Simulation summary

Compound, Symmetry, Case, Method, Remark, Result, experiment
Zr2N, P42/mnm, at 4 GPa, PET-MAD-S 1.6 (machine-learned potential), -, volume 15.8 Å³/atom, -
LiMn2O4, "Imma, no. 74", -, PET-OMat-S (machine-learned potential), not the ground state; without LO-TO splitting, highest zone-center phonon frequency 603 cm-1, "LiMn2O4 (cubic spinel, Fd-3m): highest zone-centre phonon 627 cm⁻¹ (powder, ex situ Raman mapping)"